antiperovskite Eu3PbO was studied in r2SCAN+rVV10, where its B_0 equals 57 GPa.
Within DFT-r2SCAN, U3O6F (P-1) is found to have a total magnetic moment per atom of 0.50 μB per atom.
LiCuMnTe2 (Fdd2) was studied in DFT-r2SCAN, where its E_f equals -0.55 eV atom⁻¹.
LT-TiPtGe was studied in DFT-r2SCAN, where its total magnetic moment per atom equals 0.00 μB per atom.
ordered Cs0.5Na0.5AgTe (P-6m2, no. 187) was studied in DFT-HSE06, where its calculated energy gap equals 1.07 eV.
Within RPBE against the same mixture, VCr2C2 (Cmcm, no. 63) (compare: mixture) is found to have a RPBE reaction energy for formation from the competing phases of 80 meV per atom.
Within HSEsol, TlSe-type thallium indium ditelluride is found to have an atomic volume of 31.9 Å3/atom. As measured, it has a volume of 32.28 Å³/atom (diffraction).
Within r2SCAN+rVV10, K2Cu3Cl2F6 (R-3m, no. 166) is found to have a mass density of 3.24 g/cc, an energy relative to competing phases of 102 meV per atom and a cohesive energy per atom of 3.66 eV atom⁻¹.
CoMnO2 (Fd-3m, no. 227) was studied in r2SCAN+U, where its largest altermagnetic splitting between spin-up and spin-down bands equals 0.22 eV, its average altermagnetic (AM) splitting of opposite-spin bands equals 0.034 eV and its stabilization energy of the best altermagnetic state over the best non-altermagnetic state equals 18.0 meV per magnetic atom.
KLaTi2S6 (C2/m, no. 12) was studied in DFT-r2SCAN, where its E_f equals -1.72 eV atom⁻¹.
Nd2TiNb2O10 (P21/c) was studied in r2SCAN+rVV10, where its atomic volume equals 11.2 Å3/atom.
Within DFT-r2SCAN, Hf6CoBe2 (Immm, no. 71) is found to have a mass density of 11.69 g/cc, an energy relative to competing phases of 307 meV per atom, a cohesive energy per atom of 5.46 eV atom⁻¹ and a density of states at the Fermi level of 0.91 per eV per atom.
Within DFT-HSE06, Mg2BeSe3 (Cmc21, no. 36) is found to have a calculated E_g^dir of 3.95 eV.
Mo9H11 (R-3m, no. 166) was studied in DFT-r2SCAN, where its shear elastic modulus equals 146 GPa and its elastic modulus (E) equals 368 GPa.
Sr2CrO4 (Fd-3m, no. 227) was studied in r2SCAN+U, where its mass density equals 4.60 g/cc.
MgS2 (R-3m) was studied in HSEsol, where its calculated energy gap equals 2.07 eV.
TlHg2AuO4 (P-1, no. 2) was studied in rev-vdW-DF2, where its total magnetic moment per atom equals 0.00 μB per atom.
Within DFT-r2SCAN, HfFeCo2 (Fm-3m) is found to have a total magnetic moment per atom of 1.44 μB per atom.
Within r2SCAN+rVV10, Mo5O14Cl2 (Pc, no. 7) is found to have a calculated E_g^dir of 2.20 eV.
Within DFT-r2SCAN, lithium aluminate (LiAlO2) (I-42d, no. 122) is found to have an atomic volume of 10.1 Å3/atom. Experiment gives LiAlO2 (P41212) a volume of 10.52 Å³/atom (diffraction).
Within DFT-r2SCAN, RbMg8Se8Br (Amm2, no. 38) is found to have an electronic dielectric permittivity ε_el (r2SCAN meta-GGA) of 3.99.
Within DFT-PBE, ThPd3 (Pm-3m, no. 221) is found to have an E_f of -0.91 eV atom⁻¹. Measurements on ThPd3 (P63/mmc) find a formation enthalpy of -0.8924 eV/atom (high-temperature direct synthesis calorimetry).
Within DFT-r2SCAN, Au2GaSn (P-6m2, no. 187) is found to have a total magnetic moment per atom of 0.00 μB per atom.
D022 hafnium trialuminide was studied in DFT-r2SCAN, where its B_0 equals 114 GPa.
NiCrIO6 (P42nm, no. 102) was studied in r2SCAN+U, where its E_f equals -1.17 eV atom⁻¹.
SbSO2F5 (Cc, no. 9) was studied in r2SCAN+D4, where its atomic volume equals 15.9 Å3/atom. In experiments on SbSO2F5 (P21/c), the volume is 16.68 Å³/atom (diffraction).
Within r2SCAN+rVV10, RbNaMn2P2 (P4/nmm) is found to have a maximum local moment m_max of 3.81 μB, a magnetisation μ_0M of 0.00 T and an energy advantage of parallel spin alignment over the best alternative arrangement of -507 meV per magnetic atom.
Within r2SCAN linear response, Monte Carlo, CuCoCr4S8 (F-43m, no. 216) is found to have a Curie point from linear-response theory of 339 K.
Within r2SCAN+rVV10, Ni2Mn3V3O12 (R3, no. 146) is found to have a maximum local moment m_max of 3.52 μB, a magnetisation μ_0M of 0.72 T, a magnitude of the spin polarisation P at the Fermi energy of 100 % and an energy advantage of parallel spin alignment over the best alternative arrangement of -40 meV per magnetic atom.
LiCoVSiO6 (C2, no. 5) was studied in r2SCAN+U, where its atomic volume equals 11.3 Å3/atom.
Within DFT-r2SCAN, YMg2NbO6 (R3, no. 146) is found to have an E_f of -3.19 eV atom⁻¹.
Within r2SCAN+rVV10, Tl2AgCuTe2 (Pmn21) is found to have a mass density of 8.77 g/cc, an energy relative to competing phases of 33 meV per atom and a cohesive energy per atom of 3.03 eV atom⁻¹.